First-principles data

Nb3Ta2W in R-3m, No. 166
functional: LAK
density of states within about 0.2 eV of the Fermi level: 0.283 states/eV per atom

BiCuSn in P63mc, No. 186, at 4 GPa
functional: r²SCAN-L
density of states within about 0.2 eV of the Fermi level: 0.429 states/eV per atom

In3Ru in P42/mnm, No. 136, -1% biaxial strain in the (110) plane
functional: optPBE-vdW
volume: 23.1 Å³/atom

PtAuBi3 in P21/m
functional: HSE
density of states within about 0.2 eV of the Fermi level: 0.347 states/eV per atom

AgCu2I4 in P-42m, No. 111
functional: optPBE-vdW
calculated band gap: 0.00 eV

AgAl4CaGe2 in R-3m, No. 166
functional: PET-OMat-S (machine-learned potential)
formation energy: -0.24 eV/atom

Fr4ZnAs2 in R-3m
functional: r²SCAN+D3(BJ)
volume: 46.9 Å³/atom

Fe2MgO3 in C2/m, No. 12, at 1.5 GPa
functional: r²SCAN
remark: not the ground state
lattice constant a: 5.124 Å
lattice constant b: 9.085 Å
lattice constant c: 2.948 Å
density: 5.306 g/cm³
mean distance to the nearest neighbour: 2.099 Å
shortest distance from Fe to its first shell of neighbours: 2.127 Å

PtS3Se3Sn2 in P3m1, No. 156, at 2 GPa
functional: optB88-vdW
volume: 22.5 Å³/atom

InMn2Y in R3m, No. 160
functional: MACE-MPA-0 (machine-learned potential)
elastic constant C44: 48.53 GPa
Poisson's ratio (Hill average): 0.280
longitudinal speed of sound in a polycrystal: 4.532 km/s
transverse speed of sound in a polycrystal: 2.505 km/s
elastic Debye temperature: 305.6 K

Mg5Zn in P-6m2, No. 187
functional: GGA-PBEsol
calculated band gap: 0.00 eV

AlIn2N4Y in Pm, No. 6
functional: SevenNet-l3i5 (machine-learned potential)
formation energy: -0.64 eV/atom

V2TaSn in Cmcm, -0.75% biaxial strain in the (001) plane
functional: BEEF-vdW
calculated band gap: 0.00 eV

double perovskite Ca3O6W, +2.25% shear strain between [100] and [010]
functional: GGA-PBEsol
calculated smallest direct gap: 3.408 eV

AuLaO in P4/nmm, No. 129
functional: HISS
calculated band gap: 0.38 eV

MnO2Se2Sr2Zn in Cm, No. 8, on the lattice of Sr2MnZnO2S2
functional: HSE
calculated band gap: 3.03 eV

MoRu3Si4 in R3
functional: HSE
calculated band gap: 0.00 eV

CrB-type BMo
functional: GGA-PBEsol
remark: without LO-TO splitting
highest zone-center phonon: 702 cm-1

B2CoIr2Sc in Cccm, No. 66
functional: HSE03
volume: 11.9 Å³/atom

AlInLi2S2Se2 in P1, No. 1
functional: GGA-PBEsol
hole mass (harmonic mean over directions): 0.655 m_e
shear modulus (Hill average): 16.78 GPa
Young's modulus (Hill average): 44.09 GPa
Poisson's ratio (Hill average): 0.314
longitudinal speed of sound in a polycrystal: 4.218 km/s

CsIO3 in R3m
functional: rSCAN
calculated band gap: 3.42 eV
measured: band gap 4.2 eV (powder)

NiCuAl2 in P-6m2
functional: r²SCAN
formation energy: -0.31 eV/atom

Pb2S2SeSn2Te in Pm, No. 6, -1.2% uniaxial strain along [100]
functional: rVV10
volume: 29.9 Å³/atom

stannite CdCu2SiTe4
functional: r²SCAN
calculated band gap: 0.74 eV